| Formula | Symmetry | System | Theory | Remark | Average volume per atom [Å3/atom] | experiment |
|---|---|---|---|---|---|---|
| AlMn | #221 | -1.6% (110) biaxial strain | MACE-MPA-0 (machine-learned potential) | - | 12.8 | - |
| ordered Mg0.75Zn0.25O | #166 | -1.5% axial strain in the [0001] direction | PET-OMat-S (machine-learned potential) | - | 9.7 | - |
| CaCdSe4Zn2 | #25 | - | PBEsol | - | 26.4 | - |
| Te2Ti | #227 | - | r2SCAN+rVV10 | - | 27.8 | Te2Ti (P-3m1): volume 26.76 Å³/atom (diffraction) |
| Ga4Pt3Sr | #123 | - | LDA | - | 18.4 | - |
| MoPt3 | #139 | - | AM05 | - | 14.8 | - |
| WRu4Al3 | I4/mmm | - | SevenNet-l3i5 (machine-learned potential) | - | 14.0 | - |
| Al4Co | #166 | - | LDA | - | 14.2 | - |
| γ′-Co3Ta | - | - | HSE06 | - | 11.5 | volume 12.36 Å³/atom (diffraction) |
| B2 AuMg | Pm-3m | +0.75% biaxial strain in the (001) plane | EAM (force field) | - | 19.0 | unstrained AuMg (Pm-3m): volume 17.48 Å³/atom (diffraction) |
| Au2CoIn2 | #156 | - | HSE06 | doubtful | 19.9 | - |
| Al3As4GaIn2P2 | #8 | pressurized to 2 GPa | HSE06 | - | 23.2 | - |
| B2LuO6Sc | #148 | -1% axial strain in the [0001] direction | PBEsol | - | 10.5 | - |
| PbSe2 | #140 | +0.75% axial strain in the [100] direction | r2SCAN | - | 27.3 | - |
| KN3 | #166 | - | optB88-vdW | - | 19.7 | KN3 (I4/mcm): volume 16.62 Å³/atom (diffraction) |
| B2CaCo3 | #191 | - | LDA | - | 10.1 | - |